Calculated properties

rocksalt silver(I) chloride (space group Fm-3m, #225), -3% equibiaxial strain in (110) by PBEsol (remark: without LO-TO splitting) -> highest phonon wavenumber at q = 0 (without LO–TO splitting) 160 cm⁻¹ [measured: unstrained AgCl (Fm-3m): highest zone-centre phonon = 119 cm⁻¹ (25 K, far-infrared reflection)]
cesium lithium copper sulfide CsLi₂CuS₂ (space group P-6m2, #187) by PBEsol -> ρ_calc 3.448 g cm⁻³, mean NN distance 2.852 Å, lattice parameter a 4.891 Å, length of lattice vector c 6.380 Å, mean distance between the cesium site and the 3 closest atoms 2.824 Å